Computed values

| Crystal | Space group | System | observed | Method | Result |
|---|---|---|---|---|---|
| K2LiSbI6 | No. 225 | - | - | r2SCAN | volume 42 Å³/atom |
| MoN | P63/mmc | -2.4% biaxial strain in the (0001) plane | unstrained MoN (P63mc): volume 10.01 Å³/atom (diffraction) | r2SCAN | volume 10 Å³/atom |
| TiSn2S4Se2 | No. 164 | - | - | PBE+D3(BJ) | formation energy -0.7 eV/atom |
| Sc2Bi2As3Cl3 | No. 12 | - | - | PBE+D3(BJ) | calculated band gap 0.0 eV |